First-principles data

Formula, Symmetry, Case, experiment, Method, Remark, Result
rock-salt YSe, Fm3̄m, "neutral vacancy on the Y sublattice (VY), 32-atom cell", -, r2SCAN, -, density of states within about 0.4 eV of the Fermi level 0.445 states/eV per atom
(101̄0)-oriented 4H-SiC surface, P6₃mc, "10.7 Å film, hydrogen-capped", -, PBE, -, ionization energy 4.99 eV
Sb₄S₃Te₃, Cm, -, -, PBE+D3(BJ), -, mean spacing of the layers 9.635 Å
Ta₂LuYO₈, P2, -, -, vdW-DF2, -, electron effective mass 2.13 electron masses
Al₂Ga₃P₃As₂, Imm2, -, -, SevenNet-l3i5 (machine-learned potential), -, bulk modulus 72 GPa
Ge₂SbInS₅, P3m1, -, -, rVV10, -, lattice constant a 3.910 Å; lattice constant c 15.42 Å; density 4.410 g/cm³; mean distance to the nearest neighbour 2.689 Å; mean spacing of the layers 15.42 Å
(112̄0)-oriented ZnMg₃O₄ surface, R3̄m, 4.5 Å film, -, PBE+D3(BJ), doubtful: it includes the strain energy of another functional's geometry, surface energy 2.74 J/m²
Mg₂SSe, R3m, -, -, PBE, -, theoretical smallest direct gap 2.678 eV
zinc-blende GaN, F4̄3m, "Se at the N position (SeN), 1 in 16", -, PBE, doubtful, substitution energy 2.55 eV
omega-Zr, P6/mmm, "(0001) surface, 11.5 Å film", "Zr (α (hcp), P63/mmc): mean surface energy 1.9 J/m²", EAM (force field), -, surface energy 1.68 J/m²
(101̄0)-oriented WC surface, P6₃/mmc, 12.6 Å film, -, LDA, -, density of states within about 0.2 eV of the Fermi level 0.329 states/eV per atom
TiNiCdTe₄, -, "neutral Cd-on-Te antisite defect (CdTe) (next to 3 Ni and 3 Ti) in a sheet, 28-atom cell", -, PBE, -, height between the outermost atoms 10.83 Å; mean outward shift of the defect site's first shell of neighbours 0.060 Å; largest shift of a host atom 0.192 Å
zinc-blende AlP, F-43m, "(110) surface, 15.5 Å film", -, PBE, -, electron affinity 4.53 eV
InSc₂AlN₄, P2/m, -, -, PBEsol, -, volume 10.9 Å³ per atom
Ti₃HfO₈, C222, "Cl at the O position (ClO) (site 2 of 3), 1 in 24", -, PBEsol, doubtful, net spin moment of the cell 0.333 μB; largest spin moment on one atom 0.056 μB
(100)-oriented ferroelectric orthorhombic ZrO₂ surface, -, 10.6 Å film, ZrO2 (phase not stated): electron affinity 2.4 eV, PBE0@PBE, -, electron affinity 2.31 eV
MoWRe₂Te₈, Pm, -, -, PBE+D3(BJ), -, mean distance from W to its 8 nearest neighbours 2.783 Å; mean distance from Re to its 8 nearest neighbours 2.768 Å
MnFe2Co2, Imm2, "(010) surface, 3.5 Å film", -, PBEsol, -, magnetic moment 2.46 μB per atom
(112̄0)-oriented Si₃CGe₂ surface, P3m1, 3.6 Å film, -, PBEsol, -, mean distance to the nearest neighbour 2.083 Å; distance between the film's outermost nuclei 2.802 Å; shortest distance between two atoms 1.806 Å
YSc3Al2N6, Pm, -, -, PBE, -, hole mass (harmonic mean over directions) 0.476 m_e; energy of mixing from YSc5N6 and YAl5N6 in the P2/m structure 74.69 meV/atom
gamma-InSe, -, -, -, SevenNet-0+D3(BJ) (machine-learned potential), -, volume 29.8 Å³ per atom
(100)-oriented rutile TiO₂ surface, P4₂/mnm, 11.5 Å film, TiO2 (P42/mnm): ionisation energy 8.2 eV ((110) face), PBE, -, ionization energy 7.61 eV
WVS3Se, P3m1, "Bi substituting for Se, 1 in 4", -, PBE+D3(BJ), -, substitution energy 2.07 eV
Ni₂Ru₂CoSi₁₀, Imm2, -, -, PBE, -, mean distance from Ru to its 8 nearest neighbours 2.446 Å